elementary step AlH₂Br* → AlHBr* + H* on the Al₃Sc(111) surface by non-spin-polarized r²SCAN+rVV10//rev-vdW-DF2 in VASP (remark: the same calculation in rev-vdW-DF2 missed its lab check; these minima needn't be the lowest) -> activation barrier of the forward step, referenced to the local minimum just before the saddle point -0.008 eV, reverse Ea from the product-side minimum next to the TS 0.189 eV
amorphous SiO₂ with 4.1 OH groups/nm², C atom (in C3H7ClSi; bonded to 2 H and 2 C) of the adsorbed product of the step O-H* + O-Si(nPr)Cl2* → (O)2Si(nPr)Cl* + HCl (earlier: Si(nPr)Cl3 binds at O-H and loses Cl as HCl), θ = 0.69 nm⁻² by PBEsol ΔSCF on r²SCAN+rVV10 geometries (remark: not checked against measurements; one small patch, and a learned potential made the glass; the surface is metastable, as it has a lower form; the product may have lower forms) -> core-level C 1s binding-energy shift (relative to C bonded to 2 H and 2 C in gaseous Si(nPr)Cl3) -0.56 eV
gas-phase reaction BMe2(nBu) → BHMe2 + C4H8, C4H8: 1-butene by transition-state theory on r²SCAN-D4//PBE0-D3(BJ) (remark: not checked against measurements; the saddle lies below the separated products) -> lg(k∞/s⁻¹) at T = 200 °C -2.6, lg(k∞/s⁻¹) at T = 300 °C 0.0, lg(k∞/s⁻¹) at T = 400 °C 1.9
amorphous indium gallium zinc oxide with an atomic ratio of In:Ga:Zn = 1:2:1, 12 non-hydroxyl O atoms (those within 4 Å of the defect) at interstitial H (charge -1; as a hydroxyl; nearest metals Ga at 2.3 Å, Zn at 2.3 Å, In at 2.6 Å, Ga at 2.8 Å and Ga at 3.0 Å) by DFT (r2SCAN) (remark: not checked against measurements; a learned potential made the glass; it may ionize in a larger cell; metals trap two of the electrons, and in HSE06 such forms are almost never as stable as charge +1; without the cell's charged background, about 0.2 eV higher per unit of positive charge) -> average initial-state O 1s core-level binding energy shift relative to the same atoms in the defect-free structure -0.05 eV
amorphous InGaZnO4, O atom (bonded to 2 Ga and 1 Zn; 3.32 Å from the defect) at interstitial H (charge +1; as a hydroxyl; nearest metals Zn at 2.3 Å, In at 2.5 Å, Zn at 2.6 Å, Ga at 2.6 Å and Zn at 2.8 Å) by HSE06 on r²SCAN geometries (remark: such values missed their lab check; a learned potential made the glass) -> electric quadrupole coupling constant C_Q of the O-17 nucleus 5.64 MHz
CF₃COOH on clean Mo(110), not dissociated, surface concentration 0.89E14 cm-2 by r²SCAN+rVV10 -> net charge of the adsorbed species by Bader partitioning -1.16 e, Φ(with adsorbate) − Φ(without adsorbate) 0.04 eV
gas-phase dissociative electron attachment e⁻ + FeCp(SiH3)(CO)2 → FeCp(SiH3)(CO)⁻ + CO by r²SCAN-D4//ωB97X-D3(BJ) (remark: not checked against measurements; the double hybrid and the other functionals disagree) -> thermodynamic threshold energy at 0 K 0.55 eV
reaction Ga(NCO)(g) + e⁻ → Ga⁻(g) + NCO(g) by PBE0-D3(BJ)//ωB97X-D3(BJ) (remark: not checked against measurements; an atom's spin-orbit lowering may be too small) -> thermodynamic threshold energy at 0 K 4.26 eV
wurtzite BeO, substitutional Co on the Be site (Co(Be)) by DD-RSH-CAM -> minimum Co–O interatomic distance in charge state -1 1.94 Å, off-center displacement of Co (charge state -1) 0.08 Å, minimum Co–O interatomic distance in charge state -2 1.95 Å, off-center displacement of Co (charge state -2) 0.21 Å, minimum Co–O interatomic distance in charge state -3 2.00 Å, off-center displacement of Co (charge state -3) 0.26 Å
surface reaction BOC(CH₃)(CHC(CH₃)(O))(ads) → acac(ads) + B(ads) on Ru(101̄1), acac: acetylacetonate by optB88-vdW//rev-vdW-DF2 (remark: the same calculation in rev-vdW-DF2 missed its lab check; the barrier may be too low, as DFT didn't follow the whole path) -> activation energy from the adsorbed reactant 1.11 eV
Ni3Si [Pm-3m], slip by 1/6[11-2] on (111), between atomic planes 2.00 Å apart by PBEsol on r²SCAN geometries (remark: not checked against measurements) -> generalized stacking fault energy (GSFE) at the end of the slip path, relaxed only normal to the fault plane 693 mJ/m²
near-interface Si dangling bond with three O neighbours in SiO₂/Si(001) (model 2), 2.6 Å into the amorphous SiO2 from interface 1, total charge +1, reaction: Si-H + H on an anion → bare Si + H2 by hybrid DFT (HSE06) (remark: one path at one site in one model; the reactants have a lower arrangement; this method missed its lab check) -> initial-state energy EIS referenced to an isolated neutral DB, H₂(g) and a hole at the silicon valence band edge -0.95 eV
orthorhombic TiSi(210) surface [No. 62], outer planes as cut: Ti2/Ti2/Si2/Si2 at depths of 0.0/0.5/0.6/2.3 Å, axes: 6.5 × 3.6 × 5.0 Å by rev-vdW-DF2 (remark: not checked against measurements) -> electron work function 3.73 eV
periclase (MgO), interstitial Fe (Feᵢ) by DD-RSH-CAM -> minimum Fe–O interatomic distance in charge state +3 1.81 Å, minimum Fe–O interatomic distance in charge state +2 1.81 Å, minimum Fe–O interatomic distance in charge state +1 1.78 Å, minimum Fe–O interatomic distance in charge state 0 1.79 Å, minimum Fe–O interatomic distance in charge state -1 2.00 Å
gas-phase electron–SiF₂I collision process yielding the SiFI⁺ fragment ion, a neutral F atom and 2 free electrons by B2GP-PLYP-D3(BJ)//ωB97X-D3(BJ) (remark: not checked against measurements) -> thermodynamic threshold energy at 0 K 14.01 eV
pair of neutral Ba and La atoms in vacuum, in the lowest electronic state located by scalar-relativistic r²SCAN -> highest occupied one-electron energy level at an internuclear separation of 2.4 Å -2.37 eV, highest occupied one-electron energy level at an internuclear separation of 2.6 Å -2.42 eV, highest occupied one-electron energy level at an internuclear separation of 2.8 Å -2.34 eV
layer-ordered wurtzite AlN with all dopants in every second basal plane (Mg on 12.5% and Hf on 12.5% of all cation sites), supercell of Al₃₆Mg₆Hf₆N₄₈, σij = 0 for all components by hybrid DFT (HSE06) (remark: this method missed its lab check) -> theoretical VBM–CBM gap (counting any defect levels) 3.74 eV
hydroxylated m-ZrO₂(1̄11) with 4.5 bridging OH/nm², tetrakis(dimethylamido)hafnium adsorbed on a full inhibitor layer of bis(dimethylamino)dimethylsilane (bound by SiMe2(NMe2)2 + H* → SiC4H12N* + C2H7N; 2.3 per nm²), less one molecule per cell,, A = 1.33 nm² per cell by r²SCAN+rVV10 -> shortest distance from the molecule's N to the surface's Zr 2.46 Å, shortest distance from the molecule's Hf to the surface's O 2.28 Å, z-position of the precursor Hf relative to the top heavy atom of the undisturbed layer -0.8 Å, net Bader charge on the adsorbed molecule 0.05 e
amorphous In₂O₃, O atom (bonded to 3 In; 3.22 Å from the defect) at an O vacancy (charge +2; the missing O was bonded to 3 In; nearest metals In at 2.2 Å, In at 2.6 Å, In at 2.7 Å, In at 3.4 Å and In at 3.7 Å) by DFT (r2SCAN) (remark: such values missed their lab check; a learned potential made the glass; includes a lasting rearrangement of the glass) -> electric quadrupole coupling constant C_Q of the O-17 nucleus 5.28 MHz, quadrupole asymmetry parameter η 0.24
H-covered GaN(0001), strained by +3.0% in its plane, reaction H* + H* → H2(g) (recombinative desorption) at two neighbouring top atoms (Ga-H and Ga-H), H on three top atoms in four, 1.11 nm² cell by transition-state theory on RPBE//r²SCAN+rVV10 (remark: r2SCAN+rVV10 missed its lab check on barriers) -> common logarithm of the reaction rate constant over the barrier (s⁻¹) at T = 700 °C 3.2, common logarithm of the reaction rate constant over the barrier (s⁻¹) at T = 900 °C 5.2, common logarithm of the reaction rate constant over the barrier (s⁻¹) at T = 1100 °C 6.6
amorphous indium gallium zinc oxide with an atomic ratio of In:Ga:Zn = 2:1:1, In atom (bonded to 6 O at 2.05 to 2.63 Å), quenched sample no. 4, free of defects by HSE06 on r²SCAN geometries (remark: such values missed their lab check, which had only other elements; a learned potential made the glass) -> ¹¹⁵In quadrupolar coupling constant C_Q -223 MHz
solid Zn2(C10H24N3O)2(Et)2 (C10H24N3O has SMILES CN(C)CC([O-])(CN(C)C)CN(C)C), molecular crystal, space group P1̄, Z = 1 in the primitive cell by PBE0-D4//rev-vdW-DF2 (remark: the same calculation in rev-vdW-DF2 missed its lab check on differences between like compounds; melting and decomposition are ignored; this method overstates metal-organics' vapor pressures, on average over tenfold) -> log10 of the 25 °C saturation vapor pressure in Pa -2.4, log10 of the 100 °C saturation vapor pressure in Pa 1.7, log10 of the 150 °C saturation vapor pressure in Pa 3.7, log10 of the 200 °C saturation vapor pressure in Pa 5.3, sublimation temperature at 1 Torr vapor pressure 382 K
orthorhombic ZrGe₂ [No. 63], lattice parameters ordered b > a > c by DFT (r2SCAN) -> unit-cell parameter a 3.811 Å, b lattice parameter 15.235 Å, unit-cell parameter c 3.773 Å; vs lab value: a = 3.789, b = 14.975, c = 3.761 Å (cell quoted from the structure determination in Acta Cryst. 10, on the paper's own axes)
polar orthorhombic (Pca21) Hf0.5Zr0.5O2 with Sc on 6.25% of the cation sites and compensating vacancies on 1.56% of the O sites, (001) film at -1% biaxial strain, one quasi-random Hf15Zr15Sc2O63 cell, single domain, axis 1 the long one and 3 along the polarization as counted from fluorite by r²SCAN+rVV10 (remark: not checked against measurements) -> elastic tensor component C44 88 GPa, elastic tensor component C55 92 GPa, elastic tensor component C66 130 GPa